Simulation summary

## tetragonal Cs2AuBr (space group P4/mmm, no. 123), lattice parameters set to Cs2AuCl values
DFT (r2SCAN) results
remark: without LO-TO splitting
top optical phonon: 90 cm-1

## hexagonal Al5C3N (space group P63mc, no. 186), (0001)-plane biaxial strain: -2%
DFT (r2SCAN) results
remark: without LO-TO splitting
top optical phonon: 896 cm-1
lab value: unstrained Al5C3N (P63mc): highest zone-centre phonon 855 cm⁻¹ (powder, Raman backscattering)

## Ir3PtCu4 (space group P4/mmm)
PET-OMAD-S (machine-learned potential) results
remark: without LO-TO splitting
top optical phonon: 243 cm-1

## Sr3Bi2Se4Te2 (space group R-3m), on the lattice of Sr3Bi2S4Te2
HSE06+D3(BJ) results
remark: without LO-TO splitting
top optical phonon: 221 cm-1

## rhombohedral Sr2Pd3In (space group R-3m, no. 166), lattice parameters set to Ca2Pd3In values
DFT (r2SCAN) results
remark: without LO-TO splitting
top optical phonon: 239 cm-1

## orthorhombic Ga2Al2PAs3 (space group Fmm2, no. 42)
r²SCAN+D4 results
remark: without LO-TO splitting
top optical phonon: 422 cm-1

## tetragonal VNi2Si2 (space group I4/mmm, no. 139)
HISS results
remark: without LO-TO splitting
top optical phonon: 582 cm-1

## monoclinic InSbS3 (space group C2/m, no. 12), +1% (100) biaxial strain, out-of-plane dimension fixed
PET-MAD-S 1.6+D3(BJ) (machine-learned potential) results
remark: without LO-TO splitting
top optical phonon: 317 cm-1